With r2SCAN meta-GGA, we obtain for the Ca_Ti–Ti_Ca double antisite in calcium titanium phosphate (R-3) (charge: 0) a site-exchange energy for two neighboring atoms of 4.74 eV.
Calculations on a (10-11)-oriented Ga1 Hf2 N1 surface (R-3m) (top layer half a layer of Ga, then Hf) with r2SCAN meta-GGA yield a surface energy of 1.96 J m⁻².
Calculations on a (10-10)-oriented Br12 Ni1 Sc7 surface (R-3) (top layer Br, then Br, Br, Sc, Br, Sc, Br, ScBr and NiSc, from the bulk band edges) with r²SCAN+rVV10 yield a VBM depth below vacuum of 3.98 eV.
With r²SCAN+rVV10 with HSE06 band edges, we obtain for a $\mathrm{N_{S}}$ center in K1 S2 Tb1 (R-3m) (remark: 4f levels left out) a trap level E$_t$ − E$_v$ (0/-1) of 0.86 eV and a trap depth E$_c$ − E$_t$ (0/-1) of 2.33 eV.
Calculations on a $\mathrm{H_{i}}$ center in Cd1 Cu4 S8 Sn2 Zn1 (P-42m) with r²SCAN with HSE06 band edges (remark: further charges may be stable) yield a trap level E$_t$ − E$_v$ (+1/-1) of 1.06 eV and a trap depth E$_c$ − E$_t$ (+1/-1) of 0.07 eV.
Calculations on the ($\mathrm{Sc_{Hf}}$–$\mathrm{Sr_{Hf}}$) defect complex in hafnium oxide (Pca2$_1$) with HSE06 hybrid DFT yield a binding energy E$_b$ (($\mathrm{Sc_{Hf}}$–$\mathrm{Sr_{Hf}}$)$^{0}$ formed from $\mathrm{Sc_{Hf}}^{0}$ + $\mathrm{Sr_{Hf}}^{0}$, isolated defects minus complex) of 0.68 eV, a binding energy E$_b$ (($\mathrm{Sc_{Hf}}$–$\mathrm{Sr_{Hf}}$)$^{-1}$ formed from $\mathrm{Sc_{Hf}}^{-1}$ + $\mathrm{Sr_{Hf}}^{0}$, isolated defects minus complex) of 0.57 eV and a binding energy E$_b$ (($\mathrm{Sc_{Hf}}$–$\mathrm{Sr_{Hf}}$)$^{-3}$ formed from $\mathrm{Sc_{Hf}}^{-1}$ + $\mathrm{Sr_{Hf}}^{-2}$, isolated defects minus complex) of -0.29 eV.
Calculations on a $\mathrm{V_{Sc}}$ center in scandium(III) sulfide (P-1) (site 2i at 0.33 0.75 0.75, in the growth that favours it most) with r²SCAN with HSE06 band edges (remark: further charges may be stable) yield an energy of defect formation with the Fermi level at the gap centre of 1.29 eV.
With r²SCAN+rVV10 with HSE06 band edges, we obtain for a $\mathrm{O_{i}}$ center in O8 P2 W1 (C2/m) a 300 K emission peak width (FWHM) for capture of a CBM electron by the +1 charge state of 0.83 eV.
Calculations on a $\mathrm{Ti_{Zr}}$ center in PZT 75/25 (P1) (site 1a at 0.14 0.69 0.37) with r²SCAN with HSE06 band edges yield an E$_{ZPL}$ (hole capture, initial charge -1) of 3.48 eV, a reorganization energy for hole capture by the q = -1 defect of 0.49 eV, an avg. phonon energy (h⁺ capture at q = -1) of 60 meV, a crossing-point barrier for nonradiative multiphonon hole capture by the center in charge state -1 of 4.53 eV, a vertical emission energy for radiative hole capture by the -1 state of 2.99 eV and a photoluminescence linewidth at 300 K for recombination of a valence-band hole with the defect in charge state -1 of 0.45 eV.
Calculations on a $\mathrm{V_{Ga}}$ center in Ga2 In1 Te3 (C2/m) (site 4i at 0.24 0 0.29) with r²SCAN+rVV10 with HSE06 band edges (remark: further charges may be stable) yield a photoluminescence linewidth at 300 K for recombination of a valence-band hole with the defect in charge state -2 of 0.34 eV.
Calculations on a (01-1)-oriented O12 Y4 Zr3 surface (P-1) (top layer 2 O, then O) with r2SCAN meta-GGA yield a calculated surface electronic gap of 4.18 eV.
With r²SCAN with HSE06 band edges, we obtain for a $\mathrm{Sc_{i}}$ center in calcite-type scandium borate a N$_{unpaired}$ (q = +3) of 0.00, a N$_{unpaired}$ (q = +2) of 1, a N$_{unpaired}$ (q = +1) of 0.00, a N$_{unpaired}$ (q = 0) of 1 and a N$_{unpaired}$ (q = -1) of 2.
With HSE06 hybrid DFT, we obtain for a (001)-oriented Br1 Lu1 Mo1 O4 surface (P-1) (top layer O, then Br and Mo, from the bulk band edges) a VBM depth below vacuum of 8.41 eV.
With r2SCAN meta-GGA, we obtain for $\mathrm{B_{i}}$ diffusion in tetragonal strontium titanate (+3 charge state) (remark: this method missed its lab check) an E$_m$ (3D) of 1.87 eV.
Calculations on a (10-11)-oriented Ge5 Rh9 Y4 surface (R-3m) (top layer half a layer of Rh, then Y, Rh and Y) with r2SCAN meta-GGA yield a Δz of surface Rh (positive away from the slab center) of -0.14 Å.
With HSE06 hybrid DFT, we obtain for P vacancy in Cd2Si2AsP3 (C2) (site 4c at 0.25 0.24 0.3) (remark: further charges may be stable) a trap level E$_t$ − E$_v$ (+3/+1) of 0.18 eV, a trap depth E$_c$ − E$_t$ (+3/+1) of 1.73 eV, a trap level E$_t$ − E$_v$ (+1/0) of 0.86 eV, a trap depth E$_c$ − E$_t$ (+1/0) of 1.05 eV, a trap level E$_t$ − E$_v$ (0/-1) of 0.95 eV and a trap depth E$_c$ − E$_t$ (0/-1) of 0.96 eV.
With HSE06 hybrid DFT, we obtain for a (100)-oriented potassium calcium bromide surface (Pnma) (top layer 2 Br, then K, from the bulk band edges) an EA of 2.09 eV.
Calculations on the (011) surface of Rb2S5 (P212121) (ending in half a plane of S over Rb2S2) with r²SCAN+rVV10 yield a Δz of surface S (positive away from the slab center) of -0.02 Å.
Calculations on a (101)-oriented Ge2 Pd2 Yb1 surface (I4/mmm) (top layer half a layer of Yb, then Pd) with r2SCAN meta-GGA yield a workfunction of 3.53 eV.
Calculations on a (100)-oriented Ga1 P3 Sr3 surface (Cmce) (top layer 2 Sr, then 2 P, from the bulk band edges) with r²SCAN+rVV10 yield an EA of 2.49 eV.
With r²SCAN with HSE06 band edges, we obtain for a $\mathrm{N_{O}}$ center in La1 O12 Sb5 (R-3m) (site 18h at 0.13 0.87 0.72) a trap level E$_t$ − E$_v$ (0/-1) of 2.09 eV and a trap depth E$_c$ − E$_t$ (0/-1) of 2.61 eV.
With r²SCAN+rVV10 with HSE06 band edges, we obtain for a $\mathrm{V_{Cl}}$ center in paralaurionite (lead hydroxychloride) a N$_{unpaired}$ (q = +1) of 0.00, a N$_{unpaired}$ (q = 0) of 1 and a N$_{unpaired}$ (q = -1) of 0.00.
Calculations on a (0001)-oriented S2 Sc3 surface (R-3m) (top layer Sc, then S, Sc and S) with r2SCAN meta-GGA yield a direction-averaged surface stress (tensile positive) of 0.5 N/m.
With r²SCAN+rVV10 with HSE06 band edges, we obtain for a $\mathrm{Cl_{O}}$ center in N2 O2 Pt1 (R-3m) (remark: further charges may be stable) a N$_{unpaired}$ (q = +1) of 0.00 and a N$_{unpaired}$ (q = 0) of 1.
Calculations on a (001)-oriented Ca122 surface (I4/mmm) (top layer Ca, then As) with r2SCAN meta-GGA yield a workfunction of 2.91 eV. Measurements on it find a work function of 2.7 eV (122-type iron arsenide, (001) face, photoemission spectroscopy).
With r²SCAN with HSE06 band edges, we obtain for a $\mathrm{Li_{Zn}}$ center in chalcopyrite zinc silicon arsenide (I-42d) (in the growth that favours it most) a formation energy at the VBM for charge state 0 of 0.90 eV and a formation energy at the VBM for charge state -1 of 0.93 eV.
With r²SCAN+U, we obtain for a (01-12)-oriented NASICON-type MnTi$_4$(PO$_4$)$_6$ surface (top layer P, then 2 O) a surface energy of 1.05 J m⁻².
With r2SCAN meta-GGA, we obtain for Bi2 Ga1 Ni1 O6 (R3) an E$_{hull}$ of 93 meV per atom, a cohesive energy of the solid of 4.26 eV/atom, a crystal density of 8.83 g/cm3 and a formation energy with SOC of -1.252 eV/atom.
Calculations on the (100) surface of Y4N2Te3 (P21/c) (ending in Te over Te and Y, from the bulk band edges) with r²SCAN+rVV10 yield a VBM depth below vacuum of 5.14 eV.
With r2SCAN meta-GGA, we obtain for a (110)-oriented Ca1 Ge2 Mg1 O6 surface (C2/c) (top layer O, then Mg) a Δz of surface O (positive away from the slab center) of 0.04 Å.
Calculations on a (20-1)-oriented C$_{16}$H$_{36}$Ag$_2$N$_4$O$_5$ surface (C2) (top layer H, then H and CH$_5$N) with r²SCAN+rVV10 yield a direction-averaged surface stress (tensile positive) of 0.1 N/m.
Calculations on the ($\mathrm{Bi_{Si}}$–$\mathrm{Si_{i}}$) defect complex in diamond cubic silicon (Fd-3m) with HSE06 hybrid DFT yield a trap level E$_t$ − E$_v$ (+3/+1) of 0.32 eV, a trap depth E$_c$ − E$_t$ (+3/+1) of 0.83 eV, a trap level E$_t$ − E$_v$ (+1/0) of 0.67 eV, a trap depth E$_c$ − E$_t$ (+1/0) of 0.48 eV, a trap level E$_t$ − E$_v$ (0/-1) of 0.93 eV and a trap depth E$_c$ − E$_t$ (0/-1) of 0.22 eV.